Computed values

AM05 predicts that TaMoCS [P3m1] has a ΔE_f of -0.4 eV/atom.

DFT (r2SCAN) predicts that Mo2RhCu [P4mm] has a ΔE_f of 0.1 eV/atom.

DFT (LDA) gives γ-molybdenum monocarbide a ΔE_f of -0.2 eV/atom. As measured, MoC (P-6m2) has a formation enthalpy of -8.4 kJ/mol (simple hexagonal, 298 K).

DFT (PBE) gives Pt3Cu [P-6m2] a ΔE_f of 0.0 eV/atom.

rSCAN gives Ga2AlPSb2 [I-4m2] (remark: doubtful: it includes the strain energy of another functional's geometry) a ΔE_f of -0.3 eV/atom.

DFT (PBE) predicts that InBP2 [R3m] has a ΔE_f of 0.2 eV/atom.

DFT (r2SCAN) predicts that TaNb2CN2 [P-6m2] has a ΔE_f of -1.0 eV/atom.

DFT (PBEsol) gives TiNb2CN2 [I4/mmm] a ΔE_f of -1.2 eV/atom.

MACE-MPA-0 (machine-learned potential) gives alpha-ThSi2-type calcium disilicide a ΔE_f of -0.4 eV/atom. In experiments on CaSi2 (6-layer polytype, R-3m), the formation enthalpy is -113.4 kJ/mol, or -0.3918 eV/atom (powder, 298 K, Knudsen effusion mass spectrometry and microbalance).

PET-MAD-S 1.6 (machine-learned potential) gives ScInN2 [R-3m] a ΔE_f of -1.1 eV/atom.

DFT (LDA) gives TiAlCu2 [P4mm] a ΔE_f of -0.2 eV/atom.

PBE+D3(BJ) gives B2NP [Cm] a ΔE_f of -0.4 eV/atom.

DFT (r2SCAN) predicts that NaTlSe2 [R-3m] has a ΔE_f of -0.7 eV/atom.

DFT (PBE) predicts that B4PN3 [Cm] (remark: doubtful: it includes the strain energy of another functional's geometry) has a ΔE_f of -0.5 eV/atom.

SevenNet-0 (machine-learned potential) predicts that AlIn2N2P [I-4m2] (remark: doubtful: it relaxed to a cell whose proportions differ from the given one's by over 8%) has a ΔE_f of -0.3 eV/atom.

PET-OMat-S (machine-learned potential) predicts that AlGa3P4 [P-43m] has a ΔE_f of -0.5 eV/atom.

DFT (PBE) predicts that TiNbMoAl [F-43m] has a ΔE_f of -0.2 eV/atom.

DFT (PBE) predicts that ZrVC2 [P4/mmm] has a ΔE_f of -0.5 eV/atom.

DFT (LDA) predicts that MoWSi4 [Cmmm] (remark: doubtful: it includes the strain energy of another functional's geometry) has a ΔE_f of -0.5 eV/atom.

PET-OMAD-S (machine-learned potential) gives Mo3Ag [P4/mmm] a ΔE_f of 0.4 eV/atom.

MACE-MPA-0 (machine-learned potential) predicts that cubic antiperovskite Na3OI has a ΔE_f of -1.4 eV/atom.

DFT (PBEsol) gives Ti3RuOs2 [P-3m1] a ΔE_f of -0.7 eV/atom.

DFT (r2SCAN) gives CaAl2Ge2 [P-3m1] a ΔE_f of -0.5 eV/atom.

DFT (PBE) gives Li3Au [Fm-3m] a ΔE_f of -0.4 eV/atom.

DFT (PBEsol) gives Sc4Bi3Sb [Pm-3m] a ΔE_f of -0.8 eV/atom.

DFT (PBEsol) predicts that MoRu2Al [Fm-3m] has a ΔE_f of -0.3 eV/atom.

PET-OMat-S (machine-learned potential) predicts that copper dialuminide [P-3m1] has a ΔE_f of -0.1 eV/atom. As measured, CuAl2 (I4/mcm) has a formation enthalpy of -9.75 kcal/mol, or -0.141 eV/atom (298 K).

DFT (LDA) predicts that half-Heusler MgNiBi [F-43m] has a ΔE_f of -0.3 eV/atom.

DFT (PBE) gives TaMo2CN2 [P3m1] (remark: doubtful: it includes the strain energy of another functional's geometry) a ΔE_f of -0.5 eV/atom.

DFT (PBEsol) predicts that CuNiAl3 [P3m1] has a ΔE_f of -0.4 eV/atom.

PET-OMAD-S (machine-learned potential) predicts that chalcopyrite silver gallium telluride has a ΔE_f of -0.2 eV/atom. As measured, it has a formation enthalpy of -119.6 kJ/mol (298 K, EMF).

DFT (LDA) gives L12 lanthanum tristannide a ΔE_f of -0.7 eV/atom. As measured, it has a formation enthalpy of -253 kJ/mol, or -0.655 eV/atom (AuCu3 type, 298 K, calorimetry).